calcium gallium nitride Ca$_{3}$GaN (Pm$\bar{3}$m), (111) face
functional: DFT-r2SCAN
vacuum work function: 3.46 eV

ZrGe$_{2}$O$_{6}$ (P4$_{2}$/mnm)
functional: DFT-r2SCAN
calculated energy band gap: 3.24 eV

BaAg$_{2}$GeTe$_{4}$ (I222)
functional: r²SCAN+rVV10
formation enthalpy: -0.59 eV atom⁻¹

Fe-Cu-Sn compound Fe$_{2}$CuSn$_{2}$ (Pmma)
functional: DFT-r2SCAN
net magnetic moment μ: 0.00 μ_B/atom

titanium tritelluride (001) surface (P2$_{1}$/m)
functional: r²SCAN+rVV10
surface energy σ: 0.21 J m⁻²

TiCoPt (P4/nmm), (001) surface
functional: DFT-r2SCAN
surface energy σ: 1.80 J m⁻²

gugiaite (Ca$_{2}$BeSi$_{2}$O$_{7}$)
functional: DFT-r2SCAN
net magnetic moment μ: 0.00 μ_B/atom

antifluorite Mg2Ge (Fm-3m)
functional: HSE06, with r²SCAN's spin-orbit correction
calculated cell absorber E$_{g}$: 0.45 eV
measured: band gap = 0.57 eV

ordered GeSe$_{0.75}$S$_{0.25}$ (P$\bar{1}$)
functional: r²SCAN+rVV10
shear modulus G: 21 GPa
elastic modulus (E): 51 GPa

Heusler Co2MnSi (Fm-3m)
functional: the RPA on formation and cohesion (on r²SCAN's orbitals)
remark: from ferromagnetic hcp Co and α-Mn
formation energy in the random phase approximation: -0.356 eV atom⁻¹
measured: formation enthalpy = -169 kJ/mol, or -0.439 eV per atom (at 298 K, by direct synthesis calorimetry)

Mn-Os compound MnOs (Pm$\bar{3}$m), double counting: fixed, bands: r2scan, kelvin: 600
functional: r²SCAN+DMFT at 600 K with a fixed double counting
minimum of the magnetic-ion character at the VBM and at the CBM (DMFT, 0 if gapless or if the gap is set by a wide band): 0.00 %

rubidium potassium sulfide RbKS (Pnma)
functional: DFT-r2SCAN
reaction energy for loss of solid sulfur: 3.69 eV per S atom
mass fraction released as S in the first step: 10.2 %

BiIn$_{2}$Se$_{4}$I (Pnma)
functional: r²SCAN+rVV10
formation enthalpy: -0.61 eV atom⁻¹

Sc2SnC (P63/mmc)
functional: r²SCAN+rVV10
bulk modulus: 103 GPa

Ba$_{3}$Ca$_{2}$Si$_{2}$N$_{6}$ (C2/c)
functional: DFT-r2SCAN
bulk modulus: 83 GPa

Ti-Pt-In compound Ti$_{6}$PtIn (Pm$\bar{3}$), (221) face
functional: DFT-r2SCAN
vacuum work function: 3.60 eV